Simulation summary

[r²SCAN+rVV10] cubic In₃GaP₄ (indium gallium phosphide) [P4̄3m, #215], in the unit cell of In₃GaAs₄: computed minimum vertical band gap = 0.610 eV; vs measured: In0.75Ga0.25P (P63mc): band gap 1.6 eV (nanostructure, 10 K, photoluminescence assigned to band-to-band emission)
[DFT-PBEsol] CuS [P42/mmc], -1.6% uniaxial strain along [100] (remark: doubtful): axial stress under uniaxial loading (tensile positive) = -1.745 GPa
[LAK] WMo2S4TeSe, sheet: computed minimum vertical band gap = 1.851 eV
[PBE+D3] rock-salt NaBr [Fm3̄m, #225]: computed band-gap energy = 4.19 eV; vs measured: band gap 7.5 eV (rock-salt, approximate)
[DFT-PBE] orthorhombic TaNbO₄ (tantalum niobium oxide) [Cmmm, #65]: atomic volume = 12.0 Å³/atom
[DFT-PBEsol] cubic K₃Sb, at a pressure of 1 GPa (remark: without LO-TO splitting): highest-frequency Γ mode without LO–TO splitting = 126 cm-1
[PBE+D3(BJ)] monoclinic MgCdCl₄ (magnesium cadmium chloride) [P2/m, #10]: low-frequency dielectric constant = 6.3
[HSEsol] cubic PbHfO₃ [Pm3̄m, #221], starting symmetry: Pmmm: computed minimum vertical band gap = 3.417 eV, ΔE (vs. Pm3̄m phase) = 0.00 meV per atom; vs measured: PbHfO3 (perovskite, Pbam): band gap 3.4 eV (optical measurement)